DFT results

LAK predicts that 3R-TaS2 [R3m] (-3% uniaxial strain along [0001], other dimensions held) has a density of states within about 0.2 eV of the Fermi level of 0.726 states/eV per atom and a mean Fermi velocity of 2.756 10⁵ m/s.

AM05 predicts that orthorhombic Zr3Al [Pmmn] (on the lattice of Zr3Sn) (remark: doubtful: the average over energy may be far from the value at the Fermi level itself, and can even change the other way) has a density of states within about 0.2 eV of the Fermi level of 0.992 states/eV per atom.

HISS predicts that trigonal Zr4V2C3 [P31m] (on the lattice of Nb4V2C3) has a density of states within about 0.2 eV of the Fermi level of 0.500 states/eV per atom.

BEEF-vdW gives cubic elemental lead (Pb) [Im-3m] a density of states within about 0.2 eV of the Fermi level of 0.628 states/eV per atom, a mean Fermi velocity of 12.28 10⁵ m/s and an energy relative to the fcc structure of 38.38 meV/atom.

r2SCAN gives tetragonal Sc2MoZn [P4/mmm] a density of states within about 0.2 eV of the Fermi level of 1.182 states/eV per atom and a mean Fermi velocity of 3.527 10⁵ m/s.

HSE12s predicts that hexagonal Ti6SiSn2 [P-62m] has a density of states within about 0.2 eV of the Fermi level of 0.395 states/eV per atom.

PBEsol predicts that cubic perovskite strontium ferrate(IV) has a density of states within about 0.2 eV of the Fermi level of 0.222 states/eV per atom, a spin polarisation near the Fermi level of -29.98 % and a largest spin moment on one atom of 2.724 μB. Experiment gives it an ordered moment of 2.7 μB (cubic perovskite, for Fe, 77 K, stoichiometric, helical order).

LDA+SOC gives Fe3Si [Fm-3m] (-2.4% uniaxial strain along [001], other dimensions held) a density of states within about 0.2 eV of the Fermi level of 1.060 states/eV per atom, a largest spin moment on one atom of 2.378 μB and a largest orbital moment on one atom, in size of 0.051 μB. In experiments on unstrained Fe3Si (Fm-3m), the ordered moment is 1.2 μB (for Fe).

r2SCAN predicts that orthorhombic MgSc2In [Pmmm] has a density of states within about 0.2 eV of the Fermi level of 0.813 states/eV per atom, a Drude plasma energy (mean over directions) of 3.464 eV and a resistivity times mean free path, ρλ (mean over directions) of 17.09 10⁻¹⁶ Ω m².

HSE06 predicts that hexagonal Sc3CoAl3Ge2 [P-62m] (+0.5% biaxial strain in the (10-10) plane) has a density of states within about 0.2 eV of the Fermi level of 0.210 states/eV per atom, an energy relative to the unstrained cell of 0.651 meV/atom and a mean in-plane stress, positive in tension of 1.206 GPa.

vdW-DF-cx predicts that Ca2PdAgP2 [P-6m2] has a density of states within about 0.2 eV of the Fermi level of 0.363 states/eV per atom.

GW (G0W0@PBEsol) gives cubic Ni3Sb [Pm-3m] a density of states within about 0.2 eV of the Fermi level of 1.023 states/eV per atom and a mean Fermi velocity of 2.382 10⁵ m/s.

N12 predicts that hexagonal ordered Zr2CTe0.5Se0.5 [P-6m2] has a density of states within about 0.2 eV of the Fermi level of 0.215 states/eV per atom.

PBEsol gives trigonal NiCuSb2 [P-3m1] a density of states within about 0.2 eV of the Fermi level of 0.387 states/eV per atom and a mean Fermi velocity of 7.298 10⁵ m/s.

PBEsol predicts that YLu3Sb2Se2 [Cm] (on the lattice of YLu3Sb2Te2) has a density of states within about 0.2 eV of the Fermi level of 0.434 states/eV per atom.

HSE06 predicts that cubic Ti2WNi [Fm-3m] (+1.5% uniaxial strain along [001]) has a density of states within about 0.2 eV of the Fermi level of 0.310 states/eV per atom, a mean Fermi velocity of 3.848 10⁵ m/s, an energy relative to the unstrained cell of 2.427 meV/atom and a uniaxial stress, positive in tension of 3.659 GPa.

LDA predicts that Rb2CrBr4 [I4/mmm] has a density of states within about 0.2 eV of the Fermi level of 0.136 states/eV per atom, a spin polarisation near the Fermi level of 100 % and a largest spin moment on one atom of 3.507 μB.

r2SCAN+rVV10 predicts that orthorhombic La2NiCu [Amm2] (on the lattice of La2PdCu) has a density of states within about 0.2 eV of the Fermi level of 0.956 states/eV per atom and a mean Fermi velocity of 3.291 10⁵ m/s.

PBEsol predicts that alpha-ditantalum carbide (+1.2% shear strain between [11-20] and [1-100]) has a density of states within about 0.2 eV of the Fermi level of 0.242 states/eV per atom, an energy relative to the unstrained cell of 1.040 meV/atom and a shear stress of 1.982 GPa.

HSE06 gives Ni3Si [P63/mmc] a density of states within about 0.2 eV of the Fermi level of 0.327 states/eV per atom.

r2SCAN predicts that Pt2CuZn [Cmmm] has a density of states within about 0.2 eV of the Fermi level of 0.364 states/eV per atom, a mean Fermi velocity of 7.082 10⁵ m/s, a Drude plasma energy (mean over directions) of 6.584 eV and a resistivity times mean free path, ρλ (mean over directions) of 9.523 10⁻¹⁶ Ω m².

optB88-vdW gives TiNb2Pt [Ama2] a density of states within about 0.2 eV of the Fermi level of 0.742 states/eV per atom.

r2SCAN+SOC predicts that TaW3 [Immm] (+2% biaxial strain in the (001) plane, other dimensions held) has a density of states within about 0.2 eV of the Fermi level of 0.338 states/eV per atom, a mean Fermi velocity of 7.253 10⁵ m/s, an energy relative to the unstrained cell of 25.34 meV/atom and a mean in-plane stress, positive in tension of 11.79 GPa.

HSE06 gives tetragonal Au4Ag3 [I4/mmm] a density of states within about 0.2 eV of the Fermi level of 0.253 states/eV per atom.